Simulation summary

Crystal & Space group & Method & Result & expt. \\
\hline
C22H23ClN2O3 & P1 & r2SCAN+rVV10 & rate of change of the band gap with pressure -18.4 meV/GPa; computed volume deformation potential of the band gap aV 0.22 eV; computed logarithmic volume derivative of the minimum direct bandgap -0.16 eV; bulk modulus B 12.2 GPa & - \\
Y2CuO4 & I4/mmm & r²SCAN & rate of change of the band gap with pressure 1.5 meV/GPa; computed volume deformation potential of the band gap aV -0.24 eV; computed logarithmic volume derivative of the minimum direct bandgap -0.59 eV; d ln M/d ln V 0.18; bulk modulus B 157 GPa & - \\
SrZnCl4 & I41/a & r2SCAN+rVV10 & rate of change of the band gap with pressure 95.4 meV/GPa; computed volume deformation potential of the band gap aV -3.84 eV; computed logarithmic volume derivative of the minimum direct bandgap -3.84 eV; bulk modulus B 40.3 GPa & - \\
MgZrPt2Sb2 & I-42d & r²SCAN & rate of change of the band gap with pressure 55.4 meV/GPa; computed volume deformation potential of the band gap aV -6.76 eV; computed logarithmic volume derivative of the minimum direct bandgap -6.76 eV; bulk modulus B 122 GPa & - \\
TlScMo2O8 & P-3m1 & r²SCAN & rate of change of the band gap with pressure -207 meV/GPa; computed volume deformation potential of the band gap aV 6.92 eV; computed logarithmic volume derivative of the minimum direct bandgap 6.81 eV; bulk modulus B 33.4 GPa & - \\
dwornikite (NiSO4·H2O) & - & r2SCAN+U & rate of change of the band gap with pressure 46.0 meV/GPa; computed volume deformation potential of the band gap aV -2.91 eV; computed logarithmic volume derivative of the minimum direct bandgap -3.30 eV; d ln M/d ln V 0.00; bulk modulus B 63.3 GPa & bulk modulus 60 GPa (monoclinic kieserite type (alpha), high-pressure crystallography) \\
Mg2Sn2AsP3 & C2 & r2SCAN+rVV10 & rate of change of the band gap with pressure 84.4 meV/GPa; computed volume deformation potential of the band gap aV -5.22 eV; computed logarithmic volume derivative of the minimum direct bandgap -5.22 eV; bulk modulus B 61.9 GPa & - \\
Ba4Fe2PtO10 & Cmce & r2SCAN+U & rate of change of the band gap with pressure 11.3 meV/GPa; computed volume deformation potential of the band gap aV -1.16 eV; computed logarithmic volume derivative of the minimum direct bandgap -1.34 eV; d ln M/d ln V 0.21; bulk modulus B 103 GPa & - \\
InSiTe & R-3m & r2SCAN+rVV10 & rate of change of the band gap with pressure 21.1 meV/GPa; computed volume deformation potential of the band gap aV -0.61 eV; computed logarithmic volume derivative of the minimum direct bandgap -0.61 eV; bulk modulus B 29.0 GPa & - \\
Cs2KPdF6 & I4/mmm & r²SCAN & rate of change of the band gap with pressure -16.4 meV/GPa; computed volume deformation potential of the band gap aV 0.63 eV; computed logarithmic volume derivative of the minimum direct bandgap 0.65 eV; d ln M/d ln V 0.01; bulk modulus B 38.6 GPa & - \\
GdCoH6 & R-3m & r²SCAN & rate of change of the band gap with pressure -13.7 meV/GPa; computed volume deformation potential of the band gap aV 1.15 eV; d ln M/d ln V 0.01; bulk modulus B 83.9 GPa & - \\
HfFeRuSi & F-43m & r²SCAN & rate of change of the band gap with pressure 5.3 meV/GPa; computed volume deformation potential of the band gap aV -1.24 eV; computed logarithmic volume derivative of the minimum direct bandgap -1.32 eV; bulk modulus B 235 GPa & - \\
C16H12Cl2HgN4O2 & P-1 & r2SCAN+rVV10 & rate of change of the band gap with pressure -360 meV/GPa; computed volume deformation potential of the band gap aV 4.35 eV; computed logarithmic volume derivative of the minimum direct bandgap 2.06 eV; bulk modulus B 12.1 GPa & - \\
Ag9Ge2O8(NO3) & P1 & r²SCAN & rate of change of the band gap with pressure 11.5 meV/GPa; computed volume deformation potential of the band gap aV -0.71 eV; computed logarithmic volume derivative of the minimum direct bandgap -0.51 eV; bulk modulus B 61.5 GPa & - \\
NbHTe2 & R3m & r2SCAN+rVV10 & rate of change of the band gap with pressure -68.4 meV/GPa; computed volume deformation potential of the band gap aV 2.26 eV; computed logarithmic volume derivative of the minimum direct bandgap 2.04 eV; bulk modulus B 33.0 GPa & - \\
Ba2MnF6 & I4/mmm & r2SCAN+U & rate of change of the band gap with pressure 35.2 meV/GPa; computed volume deformation potential of the band gap aV -2.05 eV; computed logarithmic volume derivative of the minimum direct bandgap -2.07 eV; d ln M/d ln V 0.03; bulk modulus B 58.3 GPa & - \\
CsBeCl3 & C2/m & r2SCAN+rVV10 & rate of change of the band gap with pressure 251 meV/GPa; computed volume deformation potential of the band gap aV -4.01 eV; computed logarithmic volume derivative of the minimum direct bandgap -2.82 eV; bulk modulus B 16.0 GPa & - \\
Fe2GaO2(BO3) & Pbam & r2SCAN+U & rate of change of the band gap with pressure 15.8 meV/GPa; computed volume deformation potential of the band gap aV -2.75 eV; computed logarithmic volume derivative of the minimum direct bandgap 2.87 eV; d ln M/d ln V 0.03; bulk modulus B 175 GPa & - \\
Ba2InTiS5 & Cmc21 & r2SCAN+rVV10 & rate of change of the band gap with pressure -19.6 meV/GPa; computed volume deformation potential of the band gap aV 0.95 eV; computed logarithmic volume derivative of the minimum direct bandgap 0.79 eV; d ln M/d ln V 0.19; bulk modulus B 48.4 GPa & - \\
C5H12BaCl2O11P2 & C2/m & r2SCAN+rVV10 & rate of change of the band gap with pressure 22.6 meV/GPa; computed volume deformation potential of the band gap aV -0.43 eV; computed logarithmic volume derivative of the minimum direct bandgap -0.45 eV; bulk modulus B 18.9 GPa & - \\
Al2(HPO3)3·4H2O & P21 & r²SCAN & rate of change of the band gap with pressure 134 meV/GPa; computed volume deformation potential of the band gap aV -4.08 eV; computed logarithmic volume derivative of the minimum direct bandgap -4.21 eV; bulk modulus B 30.5 GPa & - \\
PbMg2Cl6 & P-31m & r2SCAN+rVV10 & rate of change of the band gap with pressure 25.6 meV/GPa; computed volume deformation potential of the band gap aV -1.03 eV; computed logarithmic volume derivative of the minimum direct bandgap -1.69 eV; bulk modulus B 40.3 GPa & - \\
Sr2MnHfO6 & I4/m & r2SCAN+U & rate of change of the band gap with pressure 42.6 meV/GPa; computed volume deformation potential of the band gap aV -7.68 eV; computed logarithmic volume derivative of the minimum direct bandgap -7.68 eV; d ln M/d ln V 0.45; bulk modulus B 180 GPa & - \\
Sc2SeS2 & Immm & r²SCAN & rate of change of the band gap with pressure -56.7 meV/GPa; computed volume deformation potential of the band gap aV 3.29 eV; computed logarithmic volume derivative of the minimum direct bandgap 1.60 eV; bulk modulus B 58.0 GPa & - \\
double perovskite Ca2FeSbO6 & - & r2SCAN+U & rate of change of the band gap with pressure 5.0 meV/GPa; computed volume deformation potential of the band gap aV -0.85 eV; computed logarithmic volume derivative of the minimum direct bandgap -0.85 eV; d ln M/d ln V 0.01; bulk modulus B 170 GPa & - \\
tetragonal Ca3Mn2Ge3O12 garnet & - & r2SCAN+U & rate of change of the band gap with pressure 5.5 meV/GPa; computed volume deformation potential of the band gap aV -0.74 eV; computed logarithmic volume derivative of the minimum direct bandgap -0.80 eV; d ln M/d ln V 0.19; bulk modulus B 135 GPa & - \\
SrCuV2O7 & Pnma & r²SCAN & rate of change of the band gap with pressure 2.1 meV/GPa; computed volume deformation potential of the band gap aV -0.19 eV; computed logarithmic volume derivative of the minimum direct bandgap -0.66 eV; d ln M/d ln V 0.04; bulk modulus B 86.7 GPa & - \\
C8H20N14Ni & P-1 & r2SCAN+rVV10 & rate of change of the band gap with pressure -89.4 meV/GPa; computed volume deformation potential of the band gap aV 1.63 eV; computed logarithmic volume derivative of the minimum direct bandgap 1.38 eV; d ln M/d ln V 0.00; bulk modulus B 18.2 GPa & - \\
Ag2ZnFeF7 & Imma & r2SCAN+U & rate of change of the band gap with pressure -42.2 meV/GPa; computed volume deformation potential of the band gap aV 3.45 eV; computed logarithmic volume derivative of the minimum direct bandgap 3.46 eV; d ln M/d ln V 0.02; bulk modulus B 81.7 GPa & - \\
PtGeO4 & P2/m & r²SCAN & rate of change of the band gap with pressure 52.8 meV/GPa; computed volume deformation potential of the band gap aV -12.7 eV; computed logarithmic volume derivative of the minimum direct bandgap -13.9 eV; bulk modulus B 241 GPa & - \\
Li2CeP2 & P-3m1 & r²SCAN & rate of change of the band gap with pressure 17.0 meV/GPa; computed volume deformation potential of the band gap aV -0.98 eV; computed logarithmic volume derivative of the minimum direct bandgap -1.12 eV; bulk modulus B 57.4 GPa & - \\
Na3Ga3Te2O12 garnet & - & r²SCAN & rate of change of the band gap with pressure 64.0 meV/GPa; computed volume deformation potential of the band gap aV -7.34 eV; computed logarithmic volume derivative of the minimum direct bandgap -7.34 eV; bulk modulus B 115 GPa & - \\